First-principles data

IrCuCdGa (I-4m2) by GGA-PBEsol -> average volume per atom 14.7 A^3/atom
CF4 (C2/c) by r²SCAN+rVV10+SOC -> average volume per atom 11.9 A^3/atom; vs measured: volume = 13.32 Å³/atom (diffraction)
Nb4MoSi3C8 (P3m1) by PET-OMat-S (machine-learned potential) -> average volume per atom 12.8 A^3/atom
Ag3VSe4 (Imm2) by GGA-PBEsol -> average volume per atom 24.3 A^3/atom